First-principles data

At the PBE level, wurtzite MgTe (-1.5% (0001) biaxial strain) shows a V/N of 34 A^3/atom. In experiments on unstrained MgTe (P63mc), the volume is 33.00 Å³/atom (diffraction).

According to PBEsol, orthorhombic SnZrSr2O6 (Pmm2) has a V/N of 14 A^3/atom.

According to PBEsol, a 2D sheet of CdH2O2 (remark: doubtful) has a hole effective mass (harmonic mean over directions) of 1.229 m0.

At the PET-OMAD-S (machine-learned potential) level, monoclinic Hg3Pd7Ba2O14 (C2/m) (uniaxial [001] strain of -1.2%) shows a V/N of 14 A^3/atom. In the lab, unstrained Hg3Pd7Ba2O14 (C2/m) shows a volume of 13.79 Å³/atom (diffraction).

At the PBEsol level, monoclinic Al2GaPAs2 (Cm) shows a longitudinal wave velocity of the polycrystalline aggregate of 5.899 km s⁻¹, an aggregate shear-wave velocity VS of 3.343 km s⁻¹ and an elastic Debye temperature θD of 395.1 K.

At the revPBE level, orthorhombic ZnCdNiFe (Pmm2) (-1.2% (001) biaxial strain) shows a magnetic moment per atom of 0.8 μB per atom.

According to PBEsol, tetragonal AgYTe2 (P-42_1m) (+2% strain along [110], no Poisson relaxation) (remark: doubtful) has a static dielectric constant ε0 of 20.

At the HSE06 level, a 2D sheet of BiSb3S6 (remark: doubtful: the cells may differ in a second way, such as a distortion that only some of them made, so their differences needn't come from the stated change) shows a conduction band minimum below the vacuum level of 3.7 eV.

At the PBEsol level, tetragonal CuBS2 (I-42d) shows a V/N of 14 A^3/atom.

According to PBE, InGaAs2 (P3m1) has a lowest zone-centre optic mode frequency (negative when imaginary) of 45.95 cm⁻¹.

According to PBE, B12PbSn (P4/mmm) (remark: doubtful) has a hole effective mass (harmonic mean over directions) of 0.409 m0.

According to r2SCAN, rhombohedral VKSe2 (R3m) has a largest atomic spin magnetic moment of 1.928 μ_B.

According to HSE06@PBE, a sheet of Sb2S3 (+0.8% biaxial strain in its plane) has a calculated Eg^dir of 2.131 eV.

At the PBEsol level, monoclinic Ga6P4SbAs (Cm) (with the lattice vectors of In6P4SbAs) (remark: without LO-TO splitting) shows a highest phonon wavenumber at q = 0 (without LO–TO splitting) of 273 cm⁻¹.

At the SevenNet-l3i5 (machine-learned potential) level, rhombohedral AlInO2 (R-3m) shows a lowest zone-centre optic mode frequency (negative when imaginary) of -70.57 cm⁻¹.

At the PBEsol level, YHf2Nb (Pmm2) (on the lattice of ScHf2Nb) shows a near-Fermi-level density of states (DOS, window half-width ≈ 0.2 eV) of 0.986 states/eV per atom and an average Fermi velocity of 2.773 10⁵ m/s.

At the r2SCAN level, HfTiTa2Si4 (Pmm2) shows a D_calc of 9.030 g cm⁻³, a mean NN distance of 2.672 Å, a lattice constant a of 3.120 Å, a lattice parameter b of 8.265 Å, a c lattice constant of 4.996 Å and a mean bond length between the Ta site and its 6 nearest neighbours of 2.683 Å.

According to PBEsol, monoclinic AlScIn2N4 (Pm) (+1% (100) biaxial strain) has a calculated bandgap of 1.0 eV.

According to r2SCAN, orthorhombic ZnMgO2 (Imma) has a D_calc of 5.307 g cm⁻³, a mean NN distance of 2.108 Å, a lattice constant a of 5.998 Å, a lattice parameter b of 8.480 Å and a c lattice constant of 5.988 Å.

According to PBEsol, TaSbO5 (Pmma) has a V/N of 14 A^3/atom.

At the PET-OMAD-S (machine-learned potential) level, Ta2NbW2C5 (C2/m) (-0.75% uniaxial strain along [001]) shows a V/N of 11 A^3/atom.

According to rev-vdW-DF2, trigonal ZnCd3Te4 (P3m1) has a C13 of 25.58 GPa, a C33 of 70.25 GPa and a C44 of 11.67 GPa.

At the MACE-MPA-0 (machine-learned potential) level, hexagonal AlScBi2O6 (P-6m2) (remark: without LO-TO splitting) shows a highest phonon wavenumber at q = 0 (without LO–TO splitting) of 697 cm⁻¹.

At the vdW-DF-cx level, cubic BiFeSrBaO6 (F-43m) (uniaxial [110] strain of +1%) (remark: not the ground state) shows a largest atomic spin magnetic moment of 2.428 μ_B.

At the PBE level, Al4PAs3 (Pmm2) (+3% biaxial strain in the (001) plane) shows a V/N of 24 A^3/atom.

According to HSE06@PBE, monoclinic AgH4SbO4 (P2/m) (with the lattice vectors of AgH4AsO4) has a calculated bandgap of 2.4 eV.

At the PBEsol level, monoclinic MoWSi4 (C2/m) shows a lattice constant a of 8.450 Å, a lattice parameter b of 3.198 Å, a c lattice constant of 6.396 Å, a D_calc of 8.139 g cm⁻³, a mean NN distance of 2.592 Å and a β (conventional cell) of 112.2 °.

At the PET-OMAD-S (machine-learned potential) level, rock salt ZrN shows a ΔEf of -2.0 eV per atom. As measured, it has a formation enthalpy of -365.3 kJ/mol (298 K, NIST-JANAF thermochemical tables).

At the HSE06@PBE level, monoclinic Cd3MgS2Se2 (Cm) shows a calculated bandgap of 2.1 eV.

At the r2SCAN level, rhombohedral PtRh5B6 (R32) ((0001)-plane biaxial strain: +1%, cell clamped out of plane) shows a near-Fermi-level density of states (DOS, window half-width ≈ 0.4 eV) of 0.227 states/eV per atom.

According to HSE03, tetragonal BaO2 has a calculated Eg^dir of 3.606 eV.

At the r2SCAN level, tetragonal Hf2SrBaO6 (P4/mmm) (with the lattice vectors of BaSrTi2O6) shows a mean NN distance of 2.139 Å and a mean bond length between the Hf site and its 6 nearest neighbours of 1.982 Å.